According to r2SCAN, L12 LaPd3 (ε_biax = -2.4% in the (001) plane) has a V/N of 18.1 A^3/atom. As measured, unstrained LaPd3 (Pm-3m) has a volume of 18.89 Å³/atom (diffraction).
At the PBEsol level, InP (at 1 gigapascals) shows a Voigt–Reuss–Hill shear modulus of 32.25 GPa, an E_VRH of 84.13 GPa, an elastic stiffness constant C11 of 99.08 GPa, an elastic stiffness constant C12 of 57.89 GPa and an elastic stiffness constant C44 of 43.57 GPa. In experiments on InP (F-43m) at ambient pressure, the shear modulus is 34.3 GPa (isotropic average of measured elastic constants) and the C44 is 46 GPa. In experiments on InP (cubic ZnS structure, F-43m) at ambient pressure, the C12 is 57.6 GPa. In experiments on InP (zinc-blende, F-43m) at ambient pressure, the C11 is 102.2 GPa (single crystal, 298 K, average of three measurements, ultrasound velocity). In experiments on InP (zincblende, F-43m) at ambient pressure, the Young's modulus is 93.8 GPa (isotropic polycrystal average).
According to PBEsol, antifluorite Li2Te has a V/N of 22.3 A^3/atom. When it is measured, the volume is 22.93 Å³/atom (diffraction).
At the r2SCAN level, Al (+2% strain along [001], no Poisson relaxation) shows an in-plane ρ_0 × λ (⊥ c) of 5.458 10⁻¹⁶ Ω m², a c-axis resistivity scaling figure of merit (ρ_0λ) of 5.170 10⁻¹⁶ Ω m², a strain energy of 3.091 meV/atom and a longitudinal stress in uniaxial tension (+) or compression (−) of 2.698 GPa.